Calculations on trigonal ZrTa₂NbN₄ (No. 156) with SCAN (remark: doubtful: it includes the strain energy of another functional's geometry) yield a ΔH_f of -0.99 eV atom⁻¹. With r2SCAN+rVV10, we obtain for trigonal Hf₃TiAl₂C₂ (No. 164) (P-3m1 order with 0% unlike pairs) (remark: doubtful: it includes the strain energy of another functional's geometry) a ΔH_f of -0.80 eV atom⁻¹. Calculations on B2 TiRu with PET-OMat-S (machine-learned potential) yield a ΔH_f of -0.75 eV atom⁻¹. Experiment gives TiRu (Pm-3m) a formation enthalpy of -154 kJ/mol (by calorimetry). Calculations on trigonal HfTaCN (No. 156) with DFT-r2SCAN (remark: doubtful: it includes the strain energy of another functional's geometry) yield a ΔH_f of -1.25 eV atom⁻¹. With DFT-PBEsol, we obtain for Ga3Al2As3Sb2 (R3m) a ΔH_f of -0.22 eV atom⁻¹. With DFT-r2SCAN, we obtain for LiBiV4O12 (P-1) a ΔH_f of -2.38 eV atom⁻¹. Calculations on LuGa2AlO6 (R3) (R3 order with 23% unlike pairs) with DFT-PBE yield a ΔH_f of -2.53 eV atom⁻¹. Calculations on Ta7Fe6 (R-3m) with DFT-r2SCAN (remark: doubtful: it includes the strain energy of another functional's geometry) yield a ΔH_f of -0.04 eV atom⁻¹.